Computed values

When ordered PbSe0.75Te0.25 (space group R3m) is calculated with PET-MAD-S 1.6 (machine-learned potential), the volume is 40.6 Å³/atom.
We ran r2SCAN on NbW2 (space group Fd-3m) (on the lattice of ZrW2) and found that its Poisson's ratio (Hill average) is 0.337, its longitudinal speed of sound in a polycrystal is 4.657 km/s, its transverse speed of sound in a polycrystal is 2.309 km/s and its elastic Debye temperature is 291.4 K.
When ordered Mg0.5Zn0.375Cd0.125Te (space group C2) is calculated with TM (remark: doubtful: it includes the strain energy of another functional's geometry), the energy of formation is -0.58 eV/atom.
When Pb2CdS2Se (space group C2) is calculated with r2SCAN, the volume is 25.4 Å³/atom.
We ran OFR2 on Nb2TaSiGe5 (space group C2) (+2.4% biaxial strain in the (001) plane) and found that its calculated band gap is 0.00 eV.
When C8H18N4O6 (space group P21/c) is calculated with PET-OMAD-S+D3(BJ) (machine-learned potential), the volume is 8.0 Å³/atom. In experiments on C8H18N4O6 (P21/c), the volume is 8.67 Å³/atom (100 K, diffraction).
We ran PBEsol on LaPt12B6 (space group R-3m) and found that its density of states within about 0.4 eV of the Fermi level is 0.390 states/eV per atom, its shear modulus (Hill average) is 59.84 GPa, its Young's modulus (Hill average) is 159.9 GPa, its elastic constant C11 is 218.1 GPa, its elastic constant C12 is 118.7 GPa and its elastic constant C13 is 128.1 GPa.
When HgN6 (space group P21/c) (+1.5% biaxial strain in the (100) plane) is calculated with rev-vdW-DF2, the longest distance from N to its first shell of neighbours is 1.232 Å and the strain normal to the (100) plane is -1.702 %.
When KPbTa2O6 (space group Fm-3m) is calculated with PBEsol, the volume is 12.9 Å³/atom.
We ran HSE06 on CdMg7S6Se2 (space group P3m1) (+2% biaxial strain in the (0001) plane) and found that its volume is 24.5 Å³/atom.
We ran r2SCAN0 on Ge2Te5 (space group C2/m) and found that its calculated smallest direct gap is 1.315 eV.
When ordered RuSi0.5Ge0.5 (space group P21) is calculated with PET-OMat-S (machine-learned potential), the volume is 14.0 Å³/atom.
We ran PBE+U on HgNi2O4 (space group Fd-3m) and found that its largest spin moment on one atom is 1.500 μB.
When VPt3 (space group I4/mmm) (on the lattice of VRu3) is calculated with optPBE-vdW, the density of states within about 0.2 eV of the Fermi level is 0.970 states/eV per atom and the mean Fermi velocity is 3.008 10⁵ m/s.
We ran HSE06 on Fe5Al3 (space group Cmmm) (remark: doubtful: the cells may be in different spin or electronic states, so their differences needn't come from the stated change) and found that its net moment is 1.57 μB/atom.
When RbCN (space group R3m) is calculated with PET-OMat-S (machine-learned potential) (remark: without LO-TO splitting), the top optical phonon is 2094 cm-1.